First-principles data

[HSE06] Sr2MgSb2 (space group P42/mcm): calculated minimum vertical gap between the valence and conduction bands = 0.83 eV
[DD-RSH-CAM with spin-orbit coupling] Li2HgSiO4 (space group Pmn21): calculated E_g^dir − E_g (DD-RSH-CAM) = 0.59 eV
[r2SCAN] Pt3PbSn5 (space group Cmce): magnetic moment per atom = 0.00 μ_B/atom
[r2SCAN] LiAl16Te8S16 (space group Cm): volume = 25.4 Å^3/atom
[r2SCAN] K4Mg3BeTe4Cl4 (space group P1): density ρ = 3.00 g/cm^3, decomposition energy (negative if stable) = 40 meV per atom, E_coh = 3.19 eV atom⁻¹
[r2SCAN] barium tetragermanate (space group P-6c2): shear modulus = 53 GPa, Young's modulus E = 139 GPa
[r2SCAN] Hf2TiNb4C5 (space group C2/m): bulk modulus B = 220 GPa
[r2SCAN] NaLaY6Zr2N10 (space group P-6m2): magnetic moment per atom = 0.00 μ_B/atom
[r²SCAN+rVV10] Ti13Se12S14 (space group P-3m1): density ρ = 4.21 g/cm^3, decomposition energy (negative if stable) = 38 meV per atom, E_coh = 4.96 eV atom⁻¹, D(E_F) = 0.25 per eV per atom
[r2SCAN] Ag2GeO3 (space group Pbcm): volume = 14.7 Å^3/atom
[r2SCAN] MgPd2As (space group Pnma): magnetic moment per atom = 0.00 μ_B/atom
[the study of adsorption in HSE06 (starting from r²SCAN's structures)] Li3BiSn2O8 (space group P4_32_12), (001)-oriented surface: HSE06 adsorption energy of H = -2.46 eV
[r²SCAN+rVV10] CaCdS2 (space group R-3m): volume = 21.4 Å^3/atom
[HSE06] Hg2GeSe4 (space group I-4): calculated E_gap = 1.25 eV [experiment: band gap = 1.17 eV (powder, UV-vis diffuse reflectance)]
[r2SCAN] Nb3S5 (space group P4_2/n), (100)-oriented surface: vacuum work function = 5.17 eV
[r2SCAN] Y2Zr3N4 (space group R-3m): magnetic moment per atom = 0.00 μ_B/atom